Calculated properties

With HSE, we obtain for the (100) surface of LaAg3Al [I4mm] (8.6 Å film) a calculated band gap of 0.00 eV.

With r²SCAN, we obtain for a cadmium atom occupying a zinc lattice site (CdZn) in hexagonal N2 Sc3 Zn1 [P6₃/mmc, No. 194] (1 in 8) a density of states within about 0.4 eV of the Fermi level of 0.463 states/eV per atom.

Calculations on a hexagonal Co3 Rh1(0001) slab [P6₃/mmc, No. 194] (4.1 Å film) with r²SCAN yield a work function of 4.94 eV.

With MACE-MPA-0 (machine-learned potential), we obtain for Ca2Co4Ge3P [P4mm] a shear modulus (Hill average) of 58.24 GPa, a Young's modulus (Hill average) of 147.2 GPa, an elastic constant C11 of 175.3 GPa, an elastic constant C12 of 56.06 GPa, an elastic constant C13 of 78.27 GPa and an elastic constant C33 of 157.0 GPa.

Calculations on a (010) slab of Ca1 N6 Zr5 (about 15 Å thick ({110} on the underlying cubic axes), with As for the outermost N) with r²SCAN yield a calculated band gap of 0.00 eV.

Calculations on the (100) surface of MgLaPdSi2 [I-4m2] (8.3 Å film) with GGA-PBEsol yield a work function of 3.72 eV.

Calculations on a neutral sulfur monovacancy (VS) (site 1 of 3) in triclinic Mo1 S3 Te5 W3 [P1, No. 1] (24-atom cell) with rev-vdW-DF2 yield a calculated widest gap near the Fermi level of 0.315 eV and a calculated gap between filled and empty levels of 0.315 eV.

With SevenNet-0 (machine-learned potential), we obtain for a neutral H interstitial in Sb4Se3 [R-3m] (28-atom cell, Se-rich) (remark: doubtful: it includes the strain energy of another functional's geometry) a formation energy of 0.86 eV.

With HSE, we obtain for a tetragonal Ir4 Ru5(100) slab [I4/mmm, No. 139] (4.0 Å film) a work function of 4.31 eV.

With revM11, we obtain for a rhenium atom occupying a silicon lattice site (ReSi) in cubic bismuth orthosilicate (Bi₄Si₃O₁₂) [I4̄3d, No. 220] (1 in 6) a calculated gap between filled and empty levels of 7.524 eV, a net spin moment of the cell of 1 μB and a largest spin moment on one atom of 0.893 μB.

With DFT-LDA, we obtain for a neutral rhodium monovacancy (VRh) (site 3 of 3) in orthorhombic Rh5 Sn1 [Cmmm, No. 65] (36-atom cell) a density of states within about 0.4 eV of the Fermi level of 1.239 states/eV per atom.

Calculations on the (001) surface of Ti2Rh [I4/mmm] (14.5 Å film) with HSE (remark: doubtful: it includes the strain energy of another functional's geometry) yield a surface energy of 3.09 J/m².

With DFT-LDA, we obtain for a neutral scandium monovacancy (VSc) (site 2 of 2) in rhombohedral yttrium scandate (YScO₃) [R3, No. 146] (30-atom cell, from the pure elements) (remark: doubtful: it includes the strain energy of another functional's geometry) a formation energy of 13.63 eV.

With HISS, we obtain for Rh2CoAl3 [P4/mmm] a density of states within about 0.2 eV of the Fermi level of 0.176 states/eV per atom, a spin polarisation near the Fermi level of 36.57 % and a largest spin moment on one atom of 1.383 μB.

With r²SCAN, we obtain for a gold atom occupying a zinc lattice site (AuZn) in hexagonal Ca1 Ga3 Zn2 [P6/mmm, No. 191] (1 in 12) a substitution energy of -0.65 eV.

With GGA-PBEsol, we obtain for an orthorhombic Pd1 Si1 Ti1(110) slab [Pnma, No. 62] (8.0 Å film) a surface energy of 2.38 J/m².

With GGA-PBEsol, we obtain for trigonal Ru1 Ta2 [P3̄m1, No. 164] a density of states within about 0.4 eV of the Fermi level of 0.516 states/eV per atom.

With GGA-PBEsol, we obtain for CrMnAl [I4mm] a lattice constant a of 2.832 Å, a lattice constant c of 8.720 Å, a density of 6.357 g/cm³, a mean distance to the nearest neighbour of 2.402 Å and a shortest distance between two atoms of 2.337 Å.

With r²SCAN, we obtain for a neutral H interstitial in Pb3Zn2S5 [C2/m] (30-atom cell, from the pure elements) a formation energy of 0.98 eV.

Calculations on a germanium atom occupying a gallium lattice site (GeGa) in tetragonal Cd1 Ga1 Ni4 Ti2 [P4/mmm, No. 123] (1 in 4) with SG4 yield a density of states within about 0.4 eV of the Fermi level of 1.039 states/eV per atom.

With HSE, we obtain for monoclinic Ca3 N8 Sr1 Zr4 [C2/m, No. 12] a formation energy of -1.34 eV per atom.

Calculations on a monoclinic ordered SrS₀.₈Se₀.₂(100) slab [C2/m, No. 12] (18.4 Å film) with HSE yield a mean distance to the nearest neighbour of 2.910 Å, a distance between the film's outermost nuclei of 17.07 Å and a shortest distance between two atoms of 2.731 Å.

Calculations on a neutral germanium monovacancy (VGe) in monoclinic As1 Ge1 Sc4 Te2 [P2/m, No. 10] (32-atom cell, from the pure elements) with GGA-PBEsol yield a formation energy of 2.75 eV.

With GGA-PBEsol, we obtain for orthorhombic ordered NbMo₀.₅W₂.₅ [Immm, No. 71] a bulk modulus of 281 GPa.

With r²SCAN+rVV10, we obtain for monoclinic Ge2 S5 Se1 Sn2 [P2₁, No. 4] a volume of 25.0 Å³ per atom.

Calculations on a tin atom occupying a germanium lattice site (SnGe) in cubic Ge6 Ir7 Y4 [Im3̄m, No. 229] (8.33% Sn) with HSE yield a density of states within about 0.4 eV of the Fermi level of 0.283 states/eV per atom.

With BLYP, we obtain for neutral cadmium on the tin site (CdSn) in rhombohedral Cd3 O12 Sn3 W1 [R3, No. 146] (38-atom cell) a net spin moment of the cell of 1.924 μB and a largest spin moment on one atom of 0.346 μB.

Calculations on Nb₂AlC MAX phase with r²SCAN yield a calculated band gap of 0.00 eV. Measurements on it find a band gap of 0 eV (a metal, no gap).

Calculations on an orthorhombic Au1 Rb1 Te3 U1(110) slab [Cmcm, No. 63] (8.3 Å film) with GGA-PBEsol yield a density of states within about 0.2 eV of the Fermi level of 1.039 states/eV per atom, a spin polarisation near the Fermi level of 99.99 % and a largest spin moment on one atom of 2.019 μB.

Calculations on neutral platinum on the molybdenum site (PtMo) (site 1 of 4) in monoclinic Mo7 Pt3 W2 [Pm, No. 6] (24-atom cell) with GGA-PBEsol yield a density of states within about 0.4 eV of the Fermi level of 0.771 states/eV per atom.

Calculations on a tantalum atom occupying a titanium lattice site (TaTi) in Ti₂GaC MAX phase [P6₃/mmc, No. 194] (1 in 16) with GGA-PBEsol yield a density of states within about 0.4 eV of the Fermi level of 0.369 states/eV per atom.

With TM, we obtain for a cubic In1 Pd1 Pt1 Y1(110) slab [F4̄3m, No. 216] (7.1 Å film) a density of states within about 0.2 eV of the Fermi level of 0.597 states/eV per atom.